Simulation summary

DFT (r2SCAN) gives face-centered cubic Au a volume of 18 Å³ per atom. As measured, Au (Fm-3m) has a volume of 16.88 Å³/atom (293 K, diffraction).
DFT-PBE gives orthorhombic ZrFe₆Si₆ in Cmmm (uniaxially strained by +0.75% along [11̄00]) (remark: doubtful) a volume of 13 Å³ per atom.
MACE-MPA-0 (machine-learned potential) gives tetragonal Li₂MnF₆ in P4₂/mnm ((001) biaxial strain, ε = -1.6%) a volume of 11 Å³ per atom. In the lab, unstrained Li2MnF6 (P-3m1) shows a volume of 10.44 Å³/atom (diffraction).
PET-MAD-S 1.6 (machine-learned potential) predicts that trigonal ordered In₀.₅Al₀.₅P in P3m1 has a volume of 23 Å³ per atom.
MEAM (force field) predicts that B1 AlN ((001) biaxial strain, ε = -2%) has a volume of 8 Å³ per atom. Experimentally, unstrained AlN (P63mc) has a volume of 10.43 Å³/atom (diffraction).
MACE-MPA-0 (machine-learned potential) predicts that orthorhombic Ni₂AlAs in Pmn2₁ has a volume of 14 Å³ per atom.
rev-vdW-DF2 gives hexagonal ordered W₀.₅Mo₀.₅Te₂ in P6̄m2 a volume of 25 Å³ per atom.
DFT (r2SCAN) predicts that tetragonal W₆PtPd in P4/mmm has a volume of 15 Å³ per atom.
r²SCAN+D3(BJ) gives trigonal Au₂ZnSiH₈ in P3m1 a volume of 13 Å³ per atom.
PET-MAD-S 1.6 (machine-learned potential) gives rhombohedral TiVGe₂ in R3̄m a volume of 16 Å³ per atom.
DFT-PBE gives rhombohedral ordered Sc₀.₅In₀.₅N in R3̄m (uniaxially strained by +1.5% along [0001]) a volume of 12 Å³ per atom.
PBE+U gives Ni3PF12 in Im-3m a volume of 14 Å³ per atom.